First-principles data

* CdGdFrTe$_{3}$ (Cmcm, No. 63): r2SCAN+rVV10 volume per atom 38.1 Å3/atom
* tin (Sn) (P6$_{3}$/mmc, No. 194): r2SCAN volume per atom 27.1 Å3/atom; vs measured: Sn (I41/amd): volume 27.05 Å³/atom (diffraction)
* Rb3LiPa2Te6 (C2/m): r2SCAN+rVV10 volume per atom 37.6 Å3/atom
* Pt4Ag7 (Cm): r2SCAN volume per atom 16.4 Å3/atom
* As2Te2Se (R-3m): r2SCAN+rVV10 volume per atom 26.7 Å3/atom
* Y6NiTe2 (P-62m): r2SCAN+rVV10 volume per atom 26.4 Å3/atom
* Na$_{2}$SbF$_{6}$ (P4$_{2}$/mnm, No. 136): r2SCAN volume per atom 14.8 Å3/atom
* Ga$_{3}$Lu$_{5}$O (I4/mcm, No. 140): r2SCAN volume per atom 21.2 Å3/atom
* Ca2RhSn6 (Amm2): r2SCAN volume per atom 26.9 Å3/atom
* RaCoCm$_{2}$S$_{5}$ (I4/mcm, No. 140): r2SCAN volume per atom 23.1 Å3/atom
* RbTa(AsO4)2 (C2/m): r2SCAN volume per atom 16.8 Å3/atom
* In$_{4}$BiNaS$_{8}$ (R3m, No. 160): r2SCAN+rVV10 volume per atom 24.3 Å3/atom
* TmTbTl$_{2}$S$_{4}$ (P2/m, No. 10): r2SCAN+rVV10 volume per atom 25.4 Å3/atom
* V$_{10}$KS$_{16}$ (P2/c, No. 13): r2SCAN volume per atom 18.8 Å3/atom; vs measured: V10KS16 (P2): volume 17.41 Å³/atom (diffraction)
* Li2TbSbS4 (P2/m): r2SCAN volume per atom 20.6 Å3/atom
* Mo3PdPtN (P213): r2SCAN volume per atom 13.3 Å3/atom
* C$_{17}$H$_{16}$O (P2$_{1}$, No. 4): r2SCAN+rVV10 volume per atom 8.5 Å3/atom
* Ga$_{2}$CdCl$_{8}$ (C2/m, No. 12): r2SCAN+rVV10 volume per atom 26.6 Å3/atom
* YCu3P2 (P-3m1): r2SCAN volume per atom 14.9 Å3/atom
* CeHBr$_{2}$ (R3m, No. 160): r2SCAN+rVV10 volume per atom 24.6 Å3/atom
* Fr2NpCl6 (P-3m1): r2SCAN+rVV10 volume per atom 32.6 Å3/atom
* Ca2Mg2CuP3 (P63/mmc): r2SCAN volume per atom 20.2 Å3/atom
* InLuFr$_{2}$I$_{6}$ (Fm-3m, No. 225): r2SCAN+rVV10 volume per atom 47.8 Å3/atom
* IrLa$_{3}$Sb (Pnma, No. 62): r2SCAN+rVV10 volume per atom 31.0 Å3/atom